Simulation summary

Experiment gives MgCO3 (R-3c) a bulk modulus of 114 GPa (magnesite, single crystal, 298 K, adiabatic).
Task: estimate the r2SCANh result for magnesite (MgCO3) (R-3c).
Answer: bulk modulus 119 GPa

As measured, NdPO4 (P21/c) has a formation enthalpy of -1965 kJ/mol (monazite, powder, 298.15 K, high temperature drop solution calorimetry).
Q: What does vdW-DF2 give for NdPO4 (P21/c)?
A: The energy of formation is -3.15 eV per atom.

When CuAlSe2 (I-42d) is measured, the volume is 21.54 Å³/atom (diffraction).
Task: estimate the OFR2 result for chalcopyrite copper aluminum selenide.
Answer: volume 21.2 Å³ per atom

In experiments on Sc5Ga3 (P63/mcm), the formation enthalpy is -475.2 kJ/mol (powder, 298 K, direct synthesis calorimetry).
Task: estimate the rev-vdW-DF2 result for Sc5Ga3 (P63/mcm).
Answer: energy of formation -0.54 eV per atom